DFT results

Formula  Space group  Case  expt.  Method  Remark  Result
CdCl2-type NiCl2  R-3m  +2% biaxial strain in the (0001) plane  unstrained NiCl2 (R-3m): ordered moment = 2.11 μB (for Ni)  LDA  -  maximum spin magnetic moment on a single atom 1.413 μ_B; strain energy E_s 5.920 meV atom⁻¹; direction-averaged in-plane stress σ_ip (positive for tension) 2.597 GPa
Ag₃Cu₉Sn₄  Pm  +3% uniaxial strain along [001]  -  RPBE  doubtful  electronic DOS in a window of about ±0.4 eV centered on the Fermi energy 0.275 states/eV per atom; strain energy E_s 3.046 meV atom⁻¹
ZnPbO₂  P4mm  -2% uniaxial strain along [100]  -  rev-vdW-DF2  -  calculated direct band gap 1.911 eV
WMoO6  P4mm  +2% biaxial strain in the (001) plane  -  r2SCAN  -  calculated direct band gap 0.436 eV
HfMoCN  P3m1  -  -  rSCAN  -  electronic DOS in a window of about ±0.2 eV centered on the Fermi energy 0.356 states/eV per atom; Fermi-surface average of v_F 3.582 10⁵ m/s
TaNbV₂O₁₀  Pm  -  -  PBE  -  cell parameter a 4.035 Å; unit-cell edge length b 3.747 Å; lattice parameter c 12.44 Å; theoretical density 4.729 g/cm^3; average nearest-neighbor distance ⟨d_NN⟩ 1.778 Å; conventional-cell β 90.00 degrees
BiSbSTe₂  R3m  -  -  PBE+D3(BJ)  -  incompressibility 39 GPa
Na2IrO3  C2/m  -  -  PBE  -  net magnetic moment μ 0.17 μB/atom
LiYPCl  R3m  +2.25% biaxial strain in the (0001) plane  -  PET-MAD-S 1.6+D3(BJ) (machine-learned potential)  -  volume 22.3 Å³ per atom
PbSnCl₄  -  2D form, +4% uniaxial strain along a shortest lattice vector, other dimensions held  -  PBE  -  strain energy E_s 4.276 meV atom⁻¹; 2D uniaxial stress σ (positive in tension) 0.672 N/m
GaAl₅P₃As₃  P3m1  -  -  PBEsol  -  transverse elastic wave velocity in the polycrystal 3.534 km/s; θ_D^el 420.5 K
anatase-type SnO2  I41/amd  -  SnO2 (P42/mnm): static permittivity = 12.6  PBEsol  -  static dielectric constant κ 9.6
ordered In₀.₅Ga₀.₅S  -  2D form, +2% biaxial strain in its plane  -  PET-MAD-S 1.6 (machine-learned potential)  -  lowest Γ-point phonon frequency excluding acoustic modes (imaginary reported as negative) 53.00 1/cm
CoBr2  -  sheet  -  PBE  -  maximum spin magnetic moment on a single atom 2.417 μ_B
AgInCl2  R-3m  -  -  PBEsol  -  directional harmonic mean hole mass ⟨1/m_h*⟩⁻¹ 0.531 m₀
α-SnCN₂H₅I₃  Amm2  +3% uniaxial strain along [010], other dimensions held  -  HSE06@PBE  -  calculated band gap 1.32 eV
ordered MnTe₀.₅Se₀.₅  P3m1  spins ferromagnetic  -  optB88-vdW  -  volume 29.1 Å³ per atom
ordered Mo₀.₈₇₅W₀.₁₂₅  Im-3m  -2% uniaxial strain along [001]  -  PBEsol  -  theoretical density 11.65 g/cm^3; average nearest-neighbor distance ⟨d_NN⟩ 2.706 Å; shortest center-to-vertex distance in the Mo coordination polyhedron 2.706 Å; longest center-to-vertex distance in the Mo coordination polyhedron 2.706 Å; mean transverse strain ε_trans 0.533 %
V₆CuNi  Pm-3  -  -  MACE-MPA-0 (machine-learned potential)  -  longitudinal wave speed c_L in a polycrystal 5.495 km/s; transverse elastic wave velocity in the polycrystal 2.851 km/s; θ_D^el 406.3 K
aluminium nitride  Fm-3m  -  -  r²SCAN+D3(BJ)  -  energy relative to wurtzite 152.1 meV atom⁻¹
germanium(II) selenide  -  2D form, -3% biaxial strain in its plane  -  PET-OMat-S (machine-learned potential)  doubtful: it relaxed to a cell whose proportions differ from the given one's by over 8%  lowest Γ-point phonon frequency excluding acoustic modes (imaginary reported as negative) 70.56 1/cm
ZrWMo₄N₆  P3m1  +2.4% uniaxial strain along [1-100], other dimensions held  -  PBEsol  -  average nearest-neighbor distance ⟨d_NN⟩ 2.175 Å; shortest center-to-vertex distance in the Mo coordination polyhedron 2.151 Å; longest center-to-vertex distance in the Mo coordination polyhedron 2.222 Å
beryllium dichloride  Fm-3m  -  -  rSCAN  -  calculated band gap 2.65 eV
WC-type MoN  P-6m2  -  -  PBE  -  electronic DOS in a window of about ±0.2 eV centered on the Fermi energy 0.562 states/eV per atom; Fermi-surface average of v_F 6.114 10⁵ m/s; ΔE relative to the NiAs-type structure 86.53 meV atom⁻¹
FePdPt₂  P4/mmm  -  -  EAM (force field)  not the ground state  C44 100.4 GPa; ν_H 0.370; longitudinal wave speed c_L in a polycrystal 4.657 km/s; transverse elastic wave velocity in the polycrystal 2.114 km/s; θ_D^el 295.3 K
BaAg₂S₂  P-3m1  +1.5% biaxial strain in the (10-10) plane  unstrained BaAg2S2 (P-3m1): a = 4.386, c = 7.194 Å (X-ray diffraction)  PBEsol  -  lattice parameter c 7.256 Å; theoretical density 5.911 g/cm^3; average nearest-neighbor distance ⟨d_NN⟩ 2.716 Å; shortest center-to-vertex distance in the S coordination polyhedron 2.616 Å; longest center-to-vertex distance in the S coordination polyhedron 2.651 Å; ε_zz (z normal to the (10-10) plane) -1.269 %
platinum(IV) selenide  -  2D form, +0.5% uniaxial strain in its plane, at right angles to a shortest lattice vector  -  PBEsol  -  strain energy E_s 0.173 meV atom⁻¹; 2D uniaxial stress σ (positive in tension) 0.378 N/m
LiLuO₂  R-3m  -  -  PBE0@PBE  -  calculated band gap 7.22 eV
niobium(IV) selenide  -  2D form, -1.2% biaxial strain in its plane  -  PET-MAD-S 1.6 (machine-learned potential)  -  lowest Γ-point phonon frequency excluding acoustic modes (imaginary reported as negative) 111.8 1/cm
L10 titanium monoaluminide  -  -  -  WC  -  electronic DOS in a window of about ±0.2 eV centered on the Fermi energy 0.902 states/eV per atom; Fermi-surface average of v_F 3.682 10⁵ m/s
Ba2YTaO6  P4/mmm  -2% uniaxial strain along [110]  unstrained Ba2YTaO6 (Fm-3m): band gap = 4.6 eV (powder, diffuse reflectance)  PBEsol  -  calculated direct band gap 2.389 eV
CuPt-ordered GaP₀.₅As₀.₅  -  -  -  PBE+D3  without LO-TO splitting  highest Γ-point phonon frequency 348 1/cm